Simulation summary

crystal & symmetry & system & theory & remark & result & measured \\
\hline
hexagonal Ti$_3$ZnN & P6$_3$/mmc, hexagonal & - & PET-OMAD-S (machine-learned potential) & - & formation energy from the elements -0.9 eV/atom & - \\
rhombohedral NaCd$_4$As$_3$ & R$\bar{3}$m, rhombohedral & (11$\bar{2}$0) surface plane, 4.4 Å thick layer & hybrid DFT (HSE06) & doubtful: it includes the strain energy of another functional's geometry & surface energy γ 0.5 J/m^2 & - \\
rhombohedral VCo$_2$Ni & R$\bar{3}$m, rhombohedral & (0001) surface plane, 6.0 Å thick layer & DFT-PBEsol & doubtful & D(E) averaged from about 0.2 eV below to about 0.2 eV above E$_F$ 1.079 states/eV per atom; spin polarization near the Fermi level -69.15 %; largest local magnetic moment (spin contribution) 1.091 μ_B & - \\
tetragonal MnPdGa$_2$ & P4/mmm, tetragonal & - & DFT-PBEsol & - & lowest zone-centre optic mode frequency (negative when imaginary) 88.93 cm⁻¹ & - \\
orthorhombic Ta$_5$WMo$_6$ & Immm, orthorhombic & neutral oxygen interstitial defect, 24-atom simulation cell, with respect to the elemental phases & GAM & doubtful: it includes the strain energy of another functional's geometry & defect formation energy 0.1 eV & - \\
orthorhombic HfTi$_5$In$_6$ & Immm, orthorhombic & neutral indium-site vacancy (next to 2 Hf, 4 In and 6 Ti), 36-atom simulation cell, with respect to the elemental phases & r2SCAN+SOC & doubtful: it includes the strain energy of another functional's geometry & defect formation energy 2.4 eV & - \\
orthorhombic Zr$_6$MnZn$_5$ & Immm, orthorhombic & - & DFT-PBEsol & - & D(E) averaged from about 0.4 eV below to about 0.4 eV above E$_F$ 0.565 states/eV per atom & - \\
tetragonal SrCa$_2$Zn$_3$ & P4/mmm, tetragonal & (1 1 0) surface plane, 5.2 Å thick layer & DFT (r2SCAN) & - & mean nearest-neighbour distance 2.992 angstrom; film thickness measured between the outermost atomic centers 3.046 angstrom; shortest interatomic distance d$_{min}$ 2.938 angstrom & - \\
orthorhombic SrCo$_2$Ga$_3$ & Cmcm, orthorhombic & neutral cobalt self-interstitial, 24-atom simulation cell, with respect to the elemental phases & vdW-DF2 & doubtful: it includes the strain energy of another functional's geometry & defect formation energy 2.7 eV & - \\
CuPN2 & I-42d & Fe substituting for Cu, 1 in 8 & SevenNet-l3i5 (machine-learned potential) & - & ΔE$_{sub}$ 0.6 eV & - \\
tetragonal AgGaS$_2$ (silver gallium sulfide) & I4/mcm, tetragonal & - & DFT (r2SCAN) & - & mean atomic volume 20 Å^3/atom & AgGaS2 (I-42d): volume 21.30 Å³/atom (diffraction) \\
tetragonal Pd$_2$OCl$_2$ (palladium(II) oxychloride) & I4$_1$/amd, tetragonal & nitrogen incorporated on the oxygen sublattice, x_N = 25% & mTASK & - & total spin moment per cell 1 μ_B; largest local magnetic moment (spin contribution) 0.147 μ_B & - \\
hexagonal Zr$_2$VFe$_3$ & P6$_3$/mmc, hexagonal & - & MACE-MPA-0 (machine-learned potential) & without LO-TO splitting & highest Γ-point phonon frequency 265 cm⁻¹ & - \\
trigonal ordered Ga$_{0.5}$Al$_{0.5}$As & P3m1, trigonal & beryllium incorporated on the aluminum sublattice (site 3 of 3), 1 out of 9 & DFT (r2SCAN) & - & a-axis length 3.975 angstrom; c 19.71 angstrom; avg. dopant–NN distance (4 neighbors) 2.295 angstrom; ΔV$_{atom}$/V$_{atom}$ -1.501 % & - \\
Mg9CdAu6 & P-31m & far pair & optB88-vdW & doubtful: it includes the strain energy of another functional's geometry & E$_{int}$ of the pair (< 0 for attraction) -0.014 eV & - \\
tetragonal CaFeIrP$_2$ & I$\bar{4}$m2, tetragonal & (1 0 0) surface plane, 3.9 Å thick layer & DFT (LDA) & doubtful: the cells may differ in a second way, such as a distortion that only some of them made, so their differences needn't come from the stated change & largest local magnetic moment (spin contribution) 1.861 μ_B & - \\
Y2C & - & (11-20) film, about 7 Å thick, with La for the outermost Y & DFT-PBEsol & - & WF 2.4 eV & - \\
Au3Ag & P63/mmc & neutral Ag vacancy, 24-atom cell & TM & doubtful & D(E) averaged from about 0.4 eV below to about 0.4 eV above E$_F$ 0.251 states/eV per atom & - \\
hexagonal Zr$_5$Sn$_3$Si & P6$_3$/mcm, hexagonal & neutral antisite silicon on the tin sublattice, calculated in a cell of 36 atoms & rMS-RPBEl & - & D(E) averaged from about 0.4 eV below to about 0.4 eV above E$_F$ 0.578 states/eV per atom & - \\
CdSbO2Cl & P21/m & - & SG4 & - & computed E$_{gap}$ 2.3 eV & - \\
trigonal BaLaAu$_2$Sn$_2$ & P$\bar{3}$m1, trigonal & (11$\bar{2}$0) surface plane, 4.8 Å thick layer & DFT-PBEsol & - & WF 3.4 eV & - \\
monoclinic SrAgVO$_4$ & P2$_1$/m, monoclinic & neutral antisite vanadium on the strontium sublattice, calculated in a cell of 28 atoms & rMS-RPBEl & - & largest local magnetic moment (spin contribution) 1.612 μ_B & - \\
monoclinic Al$_2$O$_3$ (alumina) & Pm, monoclinic & - & r2SCAN+D3(BJ) & - & computed maximum bandgap in the neighbourhood of the Fermi energy 5.294 eV; computed energy gap between occupied and unoccupied states 5.294 eV & Al2O3 (α (sapphire), R-3c): band gap 8.8 eV \\
CoCu$_2$Al & - & (11$\bar{2}$0)-cut slab, ~8 Å thick, outermost Al replaced by In & hybrid DFT (HSE06) & - & computed E$_{gap}$ 0.0 eV & - \\